Calculated properties

crystal & symmetry & theory & E$_f$ [eV per atom] & measured \\
\hline
beta-Na$_2$S$_2$ & #194 & r²SCAN-L & -1.0 & formation enthalpy -398 kJ/mol, or -1.03 eV/atom (powder, 298.15 K, experimental value quoted from the National Bureau of Standards tables) \\
beta-MgMoO$_4$ & - & rev-vdW-DF2 & -2.4 & formation enthalpy -1400 kJ/mol (298 K, Kubaschewski's thermochemical tables) \\
AlB2-type HoB$_2$ & - & HSE06+D3 & -0.7 & - \\
orthorhombic K$_3$SbS$_4$ & - & optB88-vdW & -1.0 & - \\
trigonal TiBr$_2$ & #164 & HSEsol & -1.5 & formation enthalpy -398 kJ/mol (CdI2 type) \\
orthorhombic CsErZnTe$_3$ & #63 & AM05 & -1.1 & - \\
cubic Laves phase ZrCo$_2$ & - & PBE & -0.3 & formation enthalpy -107 kJ/mol (298 K, direct synthesis calorimetry) \\
D022 TiAl$_3$ & #139 & rev-vdW-DF2 & -0.4 & formation enthalpy -0.369 eV/atom \\
Tm2CdS4 & Fd-3m & HSE06 & -1.9 & - \\
orthorhombic OsB2 & Pmmn & r²SCAN+D3 & -0.2 & - \\
monoclinic NiPS$_3$ & #12 & vdW-DF-cx & -0.3 & - \\
BaV2O5(SeO3) & Pnma & r²SCAN+rVV10 & -2.4 & - \\
rock-salt LaTe & - & BLYP & -1.6 & formation enthalpy -279.2 kJ/mol (298 K, Knudsen effusion mass spectrometry) \\
perovskite NaMnF$_3$ & - & rev-vdW-DF2 & -2.6 & - \\
potassium red bronze (KMo$_3$O$_9$) & - & PBE+U & -2.0 & - \\
scheelite-type NaIO$_4$ & #88 & PBE0 & -0.6 & formation enthalpy -429.28 kJ/mol (298 K) \\